Calculated properties

Ru<sub>7</sub>Nb<sub>2</sub>Ho<sub>2</sub>Ge<sub>6</sub> in No. 69, without spin polarization
functional: PBE
ΔE<sub>f</sub>: -0.46 eV atom⁻¹

SnU<sub>2</sub>N<sub>2</sub> in No. 139
functional: r2SCAN
ρ: 10.70 g/cm³
formation energy with respect to competing phases: -58 meV per atom
E<sub>coh</sub> per atom: 6.07 eV atom⁻¹
density of states at the Fermi level: 0.90 per eV per atom

Be<sub>3</sub>Sc<sub>2</sub>O<sub>9</sub>B<sub>2</sub> in No. 146
functional: r2SCAN
ΔE<sub>f</sub>: -3.03 eV atom⁻¹

Zn<sub>3</sub>As<sub>2</sub> in No. 160
functional: r2SCAN
magnetic moment: 0.00 Bohr magnetons per atom

IrBaF<sub>6</sub> in No. 148
functional: r2SCAN
remark: the magnetic order is undecided
magnetic moment: 0.12 Bohr magnetons per atom

WVRbBr<sub>6</sub> in No. 11
functional: r2SCAN+U+rVV10
magnetic moment: 0.00 Bohr magnetons per atom

Co<sub>3</sub>Fe<sub>4</sub>O<sub>2</sub> in No. 139
functional: PBE
computed bandgap: 0.00 eV

La<sub>2</sub>Li<sub>2</sub>CS<sub>2</sub> in No. 166
functional: PBE
volume per atom: 20.2 Å^3/atom

InNaI<sub>4</sub> in No. 82
functional: PBE
ΔE<sub>f</sub>: -0.78 eV atom⁻¹

BN in No. 187
functional: r2SCAN
magnetic moment: 0.01 Bohr magnetons per atom

InAu<sub>6</sub>Dy in No. 59
functional: PBE
ρ: 15.45 g/cm³
formation energy with respect to competing phases: 19 meV per atom
density of states at the Fermi level: 0.41 per eV per atom

Ti<sub>3</sub>Fe<sub>5</sub>O<sub>14</sub> in No. 8
functional: r2SCAN+U
magnetic moment: 0.00 Bohr magnetons per atom

Mn<sub>5</sub>P<sub>3</sub> in No. 44
functional: r2SCAN
max. atomic moment: 3.78 μ_B
magnetization: 0.37 T
absolute spin polarisation at the Fermi level: 10 %
energetic preference for ferromagnetism over the lowest-lying alternative ordering: -216 meV per magnetic atom

Rb2VO2(AsO4) in P21
functional: r2SCAN
shear modulus: 10 GPa
Young's modulus (Y): 26 GPa

AgSbP<sub>2</sub>Se<sub>6</sub> in No. 163, without spin polarization
functional: r2SCAN
ΔE<sub>f</sub>: -0.20 eV atom⁻¹

PdK<sub>2</sub>TeO<sub>5</sub> in No. 63
functional: r2SCAN
volume per atom: 14.6 Å^3/atom

TcZnCu<sub>2</sub>O<sub>6</sub> in No. 2
functional: r2SCAN+rVV10
ΔE<sub>f</sub>: -1.16 eV atom⁻¹

MnCoO<sub>3</sub> in No. 12
functional: PBE+U
max. atomic moment: 2.82 μ_B
magnetization: 0.00 T
absolute spin polarisation at the Fermi level: 100 %
energetic preference for ferromagnetism over the lowest-lying alternative ordering: -46 meV per magnetic atom
experimental value: MnCoO3 (ilmenite, R-3): saturation magnetisation 0.161 T (298 K)

Si3P5H7 in P1
functional: HSE06
computed minimum direct energy gap: 4.01 eV

BaSb<sub>2</sub>O<sub>4</sub> in No. 60
functional: HSE06
computed minimum direct energy gap: 2.89 eV

NaSrBi in F-43m
functional: PBE
computed bandgap: 0.84 eV

Hg3ReO6 in P-1
functional: r2SCAN+rVV10
ΔE<sub>f</sub>: -1.02 eV atom⁻¹

CsPtSn in F-43m
functional: r2SCAN
computed bandgap: 0.70 eV

Na2C2O4 in P21/c
functional: r2SCAN
ΔE<sub>f</sub>: -1.65 eV atom⁻¹
experimental value: formation enthalpy -1323 kJ/mol (powder, 298.15 K, solution calorimetry)